Calculated properties

* Ti3C2N (P-3m1), +0.8% uniaxial strain along [1-100]: GFN1-xTB (tight binding) (remark: without LO-TO splitting) highest optical phonon frequency at Γ 556 cm^-1
* cubic carbon (C) (Fd-3m, cubic), +1.12% shear strain between [001] and [110]: r2SCAN meta-GGA (remark: without LO-TO splitting) highest optical phonon frequency at Γ 1339 cm^-1; vs observed: unstrained C (diamond, Fd-3m): highest zone-centre phonon = 1332 cm⁻¹ (single crystal, Raman)
* hexagonal Na1 P1 Zn1 (P-6m2, hexagonal): DFT (PBEsol) (remark: without LO-TO splitting) highest optical phonon frequency at Γ 350 cm^-1
* SmBi2O4Cl (P4/mmm): r2SCAN meta-GGA (remark: doubtful: the cell isn't fully relaxed; without LO-TO splitting) highest optical phonon frequency at Γ 531 cm^-1
* hexagonal Al1 Nb1 Ti1 (P63/mmc, hexagonal), +3.6% shear strain between [11-20] and [1-100]: MACE-MPA-0 (machine-learned potential) (remark: without LO-TO splitting) highest optical phonon frequency at Γ 353 cm^-1
* rhombohedral cesium hexafluoroaurate (CsAuF6) (R-3m, rhombohedral): PBE0-1/3+SOC (remark: without LO-TO splitting) highest optical phonon frequency at Γ 656 cm^-1; vs observed: CsAuF6 (R-3): highest zone-centre phonon = 640 cm⁻¹ (powder, infrared absorption)
* ZrGa2 (P6/mmm), +4.5% shear strain between [0001] and [11-20]: SOGGA (remark: without LO-TO splitting) highest optical phonon frequency at Γ 303 cm^-1
* tetragonal Al5 Cu1 Rh4 (P4/mmm, tetragonal): DFT (PBEsol) (remark: without LO-TO splitting) highest optical phonon frequency at Γ 406 cm^-1
* PtAs2 (C2/c): DFT (PBEsol) (remark: without LO-TO splitting) highest optical phonon frequency at Γ 290 cm^-1
* B2CSe (I-42d), on the lattice of B2CS: r2SCAN meta-GGA (remark: without LO-TO splitting) highest optical phonon frequency at Γ 1105 cm^-1
* ZnMg3 (P-6m2): HISS (remark: without LO-TO splitting) highest optical phonon frequency at Γ 249 cm^-1
* trigonal C3 Ge4 Sn1 (P3m1, trigonal): r2SCAN meta-GGA (remark: without LO-TO splitting) highest optical phonon frequency at Γ 801 cm^-1
* monoclinic Cs3 K1 Li2 P2 (Pm, monoclinic): r2SCAN meta-GGA (remark: without LO-TO splitting) highest optical phonon frequency at Γ 513 cm^-1
* In7As2Bi5 (R3m): PET-MAD-S 1.6 (machine-learned potential) (remark: without LO-TO splitting) highest optical phonon frequency at Γ 205 cm^-1
* monoclinic Br2 Cl1 I1 (C2/m, monoclinic), +1.5% biaxial strain in the (001) plane: r²SCAN+D3(BJ) (remark: doubtful: it relaxed to a cell whose proportions differ from the given one's by over 8%; without LO-TO splitting) highest optical phonon frequency at Γ 262 cm^-1
* Ru2Ga3 (I4/mmm), -0.75% uniaxial strain along [100]: MACE-MPA-0 (machine-learned potential) (remark: without LO-TO splitting) highest optical phonon frequency at Γ 212 cm^-1
* monoclinic Ag1 O2 Y1 (C2/m, monoclinic): r²SCAN+D3(BJ)-ATM (remark: without LO-TO splitting) highest optical phonon frequency at Γ 615 cm^-1
* MoCl6 (P-31m), at 1 GPa: rVV10 (remark: without LO-TO splitting) highest optical phonon frequency at Γ 371 cm^-1
* cubic Ag3 V1 (Pm-3m, cubic), on the lattice of VPd3: SevenNet-l3i5 (machine-learned potential) (remark: without LO-TO splitting) highest optical phonon frequency at Γ 231 cm^-1
* Mg3Hf2ZrPd6 (Immm): r2SCAN meta-GGA (remark: without LO-TO splitting) highest optical phonon frequency at Γ 271 cm^-1
* cubic Ge2 Rh1 (Fm-3m, cubic): r2SCAN meta-GGA (remark: without LO-TO splitting) highest optical phonon frequency at Γ 183 cm^-1
* tetragonal Cd2 Ga1 Li1 S4 (I-42m, tetragonal), -3% biaxial strain in the (001) plane: HSE03 (remark: without LO-TO splitting) highest optical phonon frequency at Γ 361 cm^-1
* orthorhombic ordered Sn0.25Si0.75 (Imm2, orthorhombic), +1.6% uniaxial strain along [001]: DFT (PBEsol) (remark: without LO-TO splitting) highest optical phonon frequency at Γ 458 cm^-1
* hexagonal Cu2 Ga1 Ge1 La2 (P-6m2, hexagonal): DFT (PBEsol) (remark: without LO-TO splitting) highest optical phonon frequency at Γ 210 cm^-1
* tetragonal Mg2 O3 Zn1 (P4/nmm, tetragonal), -1.5% uniaxial strain along [100]: DFT (PBEsol) (remark: without LO-TO splitting) highest optical phonon frequency at Γ 628 cm^-1
* Li2GeSe3 (Imm2), -1% biaxial strain in the (001) plane: HSE06 hybrid DFT (remark: without LO-TO splitting) highest optical phonon frequency at Γ 367 cm^-1
* ZnAg3 (Pm-3m): HSE06 hybrid DFT (remark: without LO-TO splitting) highest optical phonon frequency at Γ 161 cm^-1
* Au3Zn2Al (Cmmm), at 5 GPa: PET-OMat-S (machine-learned potential) (remark: without LO-TO splitting) highest optical phonon frequency at Γ 260 cm^-1
* rhombohedral Ga3 O7 P1 (R3m, rhombohedral): r2SCAN meta-GGA (remark: without LO-TO splitting) highest optical phonon frequency at Γ 1137 cm^-1
* orthorhombic Mo1 N3 Sc1 (Ama2, orthorhombic), +4.5% biaxial strain in the (100) plane: r2SCAN meta-GGA (remark: without LO-TO splitting) highest optical phonon frequency at Γ 901 cm^-1
* Ti3Pt4 (I4/mmm), +1.6% uniaxial strain along [100], other dimensions held: HSE06 hybrid DFT (remark: without LO-TO splitting) highest optical phonon frequency at Γ 281 cm^-1
* Hf2PdAg (P4/mmm): MACE-MPA-0 (machine-learned potential) (remark: without LO-TO splitting) highest optical phonon frequency at Γ 116 cm^-1